Computed values

* Na2PdC2 (P-3m1), under uniaxial strain of -2.4% in the [0001] direction: HSE06 hybrid DFT lattice constant a 4.504 Å, lattice constant c 5.127 Å, density 3.252 g/cm³, mean distance to the nearest neighbour 1.945 Å, shortest distance from Pd to its first shell of neighbours 1.940 Å, longest distance from Pd to its first shell of neighbours 1.940 Å; vs measured: unstrained Na2PdC2 (P-3m1): a = 4.464 Å (powder diffraction)
* ZnVAlO4 (Imma): r2SCAN meta-GGA lattice constant a 5.721 Å, lattice constant b 5.822 Å, lattice constant c 8.432 Å, density 4.903 g/cm³, mean distance to the nearest neighbour 1.934 Å, mean distance from Zn to its 4 nearest neighbours 1.972 Å
* Ti3Ru (Immm), (001)-plane biaxial strain: -1%: r2SCAN meta-GGA lattice constant a 3.068 Å, lattice constant b 4.440 Å, lattice constant c 9.090 Å, density 6.563 g/cm³, mean distance to the nearest neighbour 2.611 Å, shortest distance from Ti to its first shell of neighbours 2.581 Å
* KMgBi (P4/nmm), at a pressure of 2 GPa: r2SCAN meta-GGA lattice constant a 4.797 Å, lattice constant c 8.143 Å, density 4.827 g/cm³, mean distance to the nearest neighbour 3.153 Å, shortest distance from K to its first shell of neighbours 3.563 Å, longest distance from K to its first shell of neighbours 3.737 Å; vs measured: KMgBi (P4/nmm) at ambient pressure: a = 4.881, c = 8.377 Å (295 K, powder X-ray diffraction)
* TaNbV2O10 (Amm2): r2SCAN meta-GGA lattice constant a 6.897 Å, lattice constant b 6.915 Å, lattice constant c 9.049 Å, density 4.123 g/cm³, mean distance to the nearest neighbour 1.765 Å
* MnPt4 (I4/m): r2SCAN meta-GGA lattice constant a 6.202 Å, lattice constant c 3.950 Å, density 18.26 g/cm³, mean distance to the nearest neighbour 2.751 Å, mean distance from Mn to its 12 nearest neighbours 2.778 Å
* FePt2Ni (Cmmm): r2SCAN meta-GGA lattice constant a 5.452 Å, lattice constant b 5.455 Å, lattice constant c 3.639 Å, density 15.49 g/cm³, mean distance to the nearest neighbour 2.651 Å, mean distance from Fe to its 12 nearest neighbours 2.676 Å; vs measured: FePt2Ni (ferronickelplatinum, P4/mmm): density = 15.39 g/cm³ (calculated from X-ray cell)
* Mg6ZnO7 (R-3m), at 8 GPa: r2SCAN meta-GGA lattice constant a 2.934 Å, lattice constant c 50.28 Å, density 4.296 g/cm³, mean distance to the nearest neighbour 2.070 Å, shortest distance from O to its first shell of neighbours 2.057 Å, longest distance from O to its first shell of neighbours 2.107 Å
* TaMo2 (P4/mmm): r2SCAN meta-GGA lattice constant a 3.192 Å, lattice constant c 9.600 Å, density 12.66 g/cm³, mean distance to the nearest neighbour 2.754 Å, mean distance from Mo to its 8 nearest neighbours 2.759 Å
* WPt2 (Immm): r2SCAN meta-GGA lattice constant a 2.771 Å, lattice constant b 3.957 Å, lattice constant c 8.298 Å, density 20.95 g/cm³, mean distance to the nearest neighbour 2.729 Å, shortest distance from Pt to its first shell of neighbours 2.708 Å
* MgTaCo2 (P4/mmm), (001)-plane biaxial strain: -0.8%: r2SCAN meta-GGA lattice constant a 3.015 Å, lattice constant c 6.238 Å, density 9.461 g/cm³, mean distance to the nearest neighbour 2.599 Å, shortest distance from Mg to its first shell of neighbours 2.735 Å, longest distance from Mg to its first shell of neighbours 3.119 Å
* YP5 (P21/m): HSE06 hybrid DFT lattice constant a 4.949 Å, lattice constant b 9.385 Å, lattice constant c 5.344 Å, density 3.335 g/cm³, mean distance to the nearest neighbour 2.294 Å, β of the conventional cell 102.0 °
* ordered Hg0.2Zn0.8S0.4Te0.6 (R3m): r2SCAN meta-GGA lattice constant a 4.178 Å, lattice constant c 51.74 Å, density 5.790 g/cm³, mean distance to the nearest neighbour 2.488 Å
* InAl2GaBAs5 (Cm): HSE06 hybrid DFT lattice constant a 20.66 Å, lattice constant b 3.919 Å, lattice constant c 5.583 Å, density 4.759 g/cm³, mean distance to the nearest neighbour 2.327 Å, β of the conventional cell 105.6 °
* tetragonal scheelite BiVO4 (I41/a), (001)-plane biaxial strain: -1%: r2SCAN meta-GGA lattice constant a 5.070 Å, lattice constant c 11.75 Å, density 7.122 g/cm³, mean distance to the nearest neighbour 1.835 Å, shortest distance from O to its first shell of neighbours 1.720 Å, longest distance from O to its first shell of neighbours 1.720 Å; vs measured: unstrained BiVO4 (pucherite, Pbcn): density = 6.69 g/cm³; unstrained BiVO4 (tetragonal scheelite type, I41/a): a = 5.147, c = 11.722 Å
* Ga4NAs2Sb (I-42m): HSE06 hybrid DFT lattice constant a 5.526 Å, lattice constant c 10.72 Å, density 5.728 g/cm³, mean distance to the nearest neighbour 2.195 Å, shortest distance from As to its first shell of neighbours 2.458 Å, longest distance from As to its first shell of neighbours 2.458 Å
* InTe (R3m), (0001)-plane biaxial strain: -3%: r²SCAN+D3(BJ) lattice constant a 4.188 Å, lattice constant c 27.32 Å, density 5.819 g/cm³, mean distance to the nearest neighbour 2.796 Å, shortest distance from Te to its first shell of neighbours 2.818 Å, longest distance from Te to its first shell of neighbours 2.819 Å; vs measured: unstrained InTe (tetragonal, I4/mcm): density = 6.29 g/cm³
* SnZnSe2 (R3m): r²SCAN+D3(BJ) lattice constant a 3.968 Å, lattice constant c 23.91 Å, density 5.228 g/cm³, mean distance to the nearest neighbour 2.545 Å, shortest distance from Zn to its first shell of neighbours 2.376 Å, longest distance from Zn to its first shell of neighbours 2.376 Å
* FrYSe2 (R-3m): HSE06 hybrid DFT lattice constant a 4.261 Å, lattice constant c 25.45 Å, density 5.850 g/cm³, mean distance to the nearest neighbour 3.090 Å, shortest distance from Fr to its first shell of neighbours 3.655 Å, longest distance from Fr to its first shell of neighbours 3.655 Å
* FeAlGe (P4/nmm): r2SCAN meta-GGA lattice constant a 3.941 Å, lattice constant c 5.443 Å, density 6.107 g/cm³, mean distance to the nearest neighbour 2.438 Å, shortest distance from Fe to its first shell of neighbours 2.424 Å, longest distance from Fe to its first shell of neighbours 2.787 Å
* ordered SrZr0.5Ti0.5O3 (C2/m): HSE06 hybrid DFT lattice constant a 9.787 Å, lattice constant b 5.662 Å, lattice constant c 5.686 Å, density 5.304 g/cm³, mean distance to the nearest neighbour 2.090 Å, β of the conventional cell 125.4 °
* Sr2TaO4 (I4/mmm), at a pressure of 2 GPa: r2SCAN meta-GGA lattice constant a 3.990 Å, lattice constant c 12.62 Å, density 6.945 g/cm³, mean distance to the nearest neighbour 2.128 Å, mean distance from the Sr site to its 9 nearest neighbours 2.735 Å
* Co2HfSi2 (I4/mmm), (110)-plane biaxial strain: -1%: r2SCAN meta-GGA lattice constant a 3.691 Å, lattice constant c 9.459 Å, density 9.087 g/cm³, mean distance to the nearest neighbour 2.333 Å, shortest distance from Hf to its first shell of neighbours 2.833 Å, longest distance from Hf to its first shell of neighbours 3.000 Å
* Ti2NiAu (P4mm): r2SCAN meta-GGA lattice constant a 3.165 Å, lattice constant c 6.026 Å, density 9.665 g/cm³, mean distance to the nearest neighbour 2.620 Å
* YMn2Ga2C (P4/mmm): r2SCAN meta-GGA lattice constant a 4.024 Å, lattice constant c 5.541 Å, density 6.482 g/cm³, mean distance to the nearest neighbour 2.279 Å
* NaPt2Se3 (R-3m): HSE06 hybrid DFT lattice constant a 7.386 Å, lattice constant c 17.82 Å, density 7.692 g/cm³, mean distance to the nearest neighbour 2.568 Å
* ZnGeSe2 (R3m): r²SCAN+rVV10 lattice constant a 3.926 Å, lattice constant c 21.28 Å, density 5.190 g/cm³, mean distance to the nearest neighbour 2.498 Å
* BeZnSeTe (P3m1), at a pressure of 1.5 GPa: r2SCAN meta-GGA lattice constant a 3.963 Å, lattice constant c 6.526 Å, density 5.256 g/cm³, mean distance to the nearest neighbour 2.331 Å, shortest distance from Te to its first shell of neighbours 2.437 Å, longest distance from Te to its first shell of neighbours 2.610 Å
* GaCl2I (C2/m), at 3 GPa: HSE06+D3 lattice constant a 11.27 Å, lattice constant b 6.871 Å, lattice constant c 7.054 Å, density 3.906 g/cm³, mean distance to the nearest neighbour 2.245 Å, shortest distance from I to its first shell of neighbours 2.450 Å
* MgTe (R3m), at a pressure of 0.5 GPa: r2SCAN meta-GGA lattice constant a 4.552 Å, lattice constant c 33.40 Å, density 3.788 g/cm³, mean distance to the nearest neighbour 2.785 Å, shortest distance from Te to its first shell of neighbours 2.783 Å, longest distance from Te to its first shell of neighbours 2.789 Å; vs measured: MgTe (hexagonal, P63mc) at ambient pressure: density = 3.86 g/cm³
* Ge5C (P21), under uniaxial strain of +1.5% in the [010] direction: r2SCAN meta-GGA lattice constant a 5.583 Å, lattice constant b 6.218 Å, lattice constant c 5.985 Å, density 5.999 g/cm³, mean distance to the nearest neighbour 2.188 Å, shortest distance from C to its first shell of neighbours 2.031 Å
* Ir2RhAl3 (Cmmm), (001)-plane biaxial strain: +1%: r2SCAN meta-GGA lattice constant a 4.268 Å, lattice constant b 12.80 Å, lattice constant c 2.964 Å, density 11.65 g/cm³, mean distance to the nearest neighbour 2.593 Å, shortest distance from Ir to its first shell of neighbours 2.597 Å